When AgBr (Fm-3m) is measured, the volume is 24.07 Å³/atom (diffraction). At the vdW-DF-cx level, tetragonal AgBr in No. 129 shows a volume of 23.6 Å^3/atom.

At the r²SCAN level, rhombohedral PrTmCo2O6 in No. 146 shows a volume of 10.5 Å^3/atom.

At the r²SCAN+rVV10 level, Cs3LaI4Br2 in P42/m shows a volume of 46.1 Å^3/atom.

According to r²SCAN, orthorhombic ordered Hg0.5Cd0.5S2C2N2 in No. 23 has a volume of 22.3 Å^3/atom.

At the r²SCAN level, tetragonal BaPdH2 in No. 127 shows a volume of 16.3 Å^3/atom.

At the r²SCAN level, monoclinic CaMgPt2O6 in No. 12 shows a volume of 13.1 Å^3/atom.

At the r²SCAN+D4 level, tetragonal YSbTe4 in No. 99 shows a volume of 30.3 Å^3/atom.

According to r²SCAN, orthorhombic Li2IrPt in No. 44 has a volume of 13.4 Å^3/atom.

According to HSE, tetragonal CuTlSi2P4 in No. 82 has a volume of 19.8 Å^3/atom.

In experiments on KC2N3 (P21/c), the volume is 15.18 Å³/atom (diffraction). According to HSE06+D3, monoclinic KC2N3 in No. 12 has a volume of 13.1 Å^3/atom.

In the lab, Ta2Se (P4/nmm) shows a volume of 18.67 Å³/atom (diffraction). At the vdW-DF3-opt2 level, tetragonal Ta2Se in No. 129 shows a volume of 18.8 Å^3/atom.

According to r²SCAN+rVV10, tetragonal CsAuH3 in No. 136 has a volume of 17.7 Å^3/atom.

At the r²SCAN level, monoclinic LaGe2O5F in No. 8 shows a volume of 12.6 Å^3/atom.

According to r²SCAN, hexagonal ordered Ti2In0.5Al0.5C in No. 187 has a volume of 14.5 Å^3/atom.

Experiment gives Nd2Ti2O7 (P21) a volume of 12.26 Å³/atom (293 K, diffraction). According to r²SCAN, tetragonal Nd2Ti2O7 in No. 139 has a volume of 14.2 Å^3/atom.

At the r²SCAN level, tetragonal LiPd2H in No. 139 shows a volume of 10.9 Å^3/atom.

According to r²SCAN+rVV10, tetragonal LiBCl4 in No. 112 has a volume of 22.4 Å^3/atom.

According to r²SCAN, Ba2Ti3O8 in P4bm has a volume of 16.6 Å^3/atom.

At the r²SCAN level, orthorhombic ScPtGe in No. 62 shows a volume of 17.4 Å^3/atom.

At the HSE06+D3 level, monoclinic KSbI4 in No. 12 shows a volume of 40.2 Å^3/atom.

At the r²SCAN level, LaBiS in P4/nmm shows a volume of 28.2 Å^3/atom.

At the r²SCAN level, tetragonal CsPd4CdP2 in No. 123 shows a volume of 22.4 Å^3/atom.

At the rev-vdW-DF2 level, orthorhombic IBr2Cl in No. 51 shows a volume of 32.5 Å^3/atom.

At the GGA-PBE level, RhTa2Se5 in Cmcm shows a volume of 25.0 Å^3/atom.

As measured, Cs2O2 (Immm) has a volume of 26.11 Å³/atom (diffraction). According to r²SCAN, orthorhombic Cs2O2 in No. 71 has a volume of 26.3 Å^3/atom.

At the GGA-PBEsol level, orthorhombic Na3Pt4B2 in No. 38 shows a volume of 17.1 Å^3/atom.

According to r²SCAN, orthorhombic NaTi3N4 in No. 47 has a volume of 9.8 Å^3/atom.

According to r²SCAN, monoclinic K2SrSb2O7 in No. 15 has a volume of 17.0 Å^3/atom.

According to r²SCAN+rVV10, orthorhombic TlTe3 in No. 63 has a volume of 35.6 Å^3/atom.

According to r²SCAN+rVV10, orthorhombic ThTcAl in No. 44 has a volume of 19.8 Å^3/atom.

At the r²SCAN+rVV10 level, orthorhombic Rb2ZnTe2 in No. 59 shows a volume of 38.5 Å^3/atom.

At the r²SCAN+rVV10 level, NaCaLaH6 in P-6 shows a volume of 12.5 Å^3/atom.